DFT results

B1 lithium hydride / MACE-MPA-0 (machine-learned potential) / cell volume per atom 8.0 Å3/atom; vs experiment: volume = 8.45 Å³/atom (diffraction)
Mg2TiSiO6 [No. 146], biaxial ε∥ = +0.8%, (10-10) plane / mBJ / computed Eg^dir 4.607 eV
Mg2AsBr [No. 160], 6 GPa / GGA-PBE / cell volume per atom 24.8 Å3/atom
Ag3AlGa2S3Se3 [No. 8] / r2SCAN+D3(BJ) / density of states within about 0.4 eV of the Fermi energy 0.457 states/eV per atom
BaScGa8 [C2/m] / GGA-PBEsol / formation energy from the elements -0.36 eV per atom
Gd2FeSbO7 [No. 74] / PBE+U / cell volume per atom 12.9 Å3/atom
MgZn2O3 [No. 8], [010] axis strained uniaxially by -1% / rigid-ion Morse (force field) / strain energy per atom 0.369 meV atom⁻¹ / uniaxial stress (tension positive) -1.007 GPa
MoSeTe [No. 160], biaxial ε∥ = +1.2%, (0001) plane / DFT-LDA / strain energy per atom 3.672 meV atom⁻¹ / average in-plane stress (σxx + σyy)/2 (tensile > 0) 2.193 GPa
CdZnS2 [P-4m2], +2.25% biaxial strain in the (001) plane / GGA-PBEsol / cell volume per atom 22.2 Å3/atom
ordered BiIn0.5Ga0.5O3 [No. 187] / PBEsol0 / computed Eg^dir 3.710 eV
BaSr2Co3O6 [No. 5] / DFT-LDA / cell volume per atom 14.3 Å3/atom
Sr2TiNbO6 [P4/mmm], +2.4% biaxial strain in the (100) plane / PET-MAD-S 1.6 (machine-learned potential) / strain energy per atom 14.83 meV atom⁻¹ / average in-plane stress (σxx + σyy)/2 (tensile > 0) 7.550 GPa
ordered Ga0.5Al0.5As [No. 156], +2% (0001) biaxial strain, out-of-plane dimension fixed / GGA-PBEsol / min. optical phonon freq. at Γ (imag. as negative) 62.23 cm-1
NaCl-type thorium nitride / r²SCAN / density of states within about 0.2 eV of the Fermi energy 0.470 states/eV per atom / Fermi velocity averaged over the Fermi surface 7.360 10⁵ m/s / arithmetic mean of the Voigt and Reuss shear moduli 92.63 GPa / Young's modulus E in the Hill approximation 238.4 GPa / C11 339.5 GPa / C12 110.0 GPa
RuCuAl2 [No. 123] / GGA-PBEsol / min. optical phonon freq. at Γ (imag. as negative) 145.0 cm-1
TiTaVSi6 [No. 3], biaxial ε∥ = -1%, (100) plane / PET-MAD-S 1.6 (machine-learned potential) / strain energy per atom 3.459 meV atom⁻¹ / average in-plane stress (σxx + σyy)/2 (tensile > 0) -4.204 GPa